Simulation summary

chalcopyrite P₂SnZn, -3% uniaxial strain parallel to [110]; HISS+SOC; calculated band gap: 1.93 eV; vs measured: unstrained P2SnZn (I-42d): band gap 1.67 eV (295 K, band-to-band photoluminescence)
1T-HfSe₂ [P3̄m1, trigonal], +1.6% strain along the [11̄00] axis, no transverse cell relaxation; DD-PBE0; calculated band gap: 1.07 eV; vs measured: HfSe2 (P-3m1): band gap 1.13 eV (n-type)
BeS₂Zn [P4̄m2, tetragonal]; rSCAN; calculated band gap: 3.51 eV
AgBi₄LaS₈ [R3m, rhombohedral], using the LaIn₄AgS₈ cell parameters; DFT-r2SCAN; calculated band gap: 1.56 eV
ordered ZnGe₀.₅Si₀.₅Sb₂ [I4̄2m, tetragonal]; r²SCAN+SOC; calculated band gap: 0.00 eV
IrSbTe [P2₁3, cubic]; SCAN; calculated band gap: 0.77 eV
PbSe₂ [Pa3̄, cubic]; HISS; calculated band gap: 1.17 eV
BiInS₂ [C2/m, monoclinic], P = 4 GPa; DFT-HSE06; calculated band gap: 0.00 eV
spinel CdIn2O4 [Fd-3m], +2.4% biaxial strain in the (111) plane; DFT-r2SCAN; calculated band gap: 1.38 eV
ordered In₀.₅Ga₀.₅Bi [P4̄m2, tetragonal]; DFT-HSE06; calculated band gap: 0.00 eV
Zr3S5Se [R3]; r²SCANh; calculated band gap: 1.63 eV
orthorhombic LaGaO3 [Pnma], -1.5% biaxial strain in the (001) plane; DFT-HSE06; calculated band gap: 5.37 eV; vs measured: unstrained LaGaO3 (Pnma): band gap 4.4 eV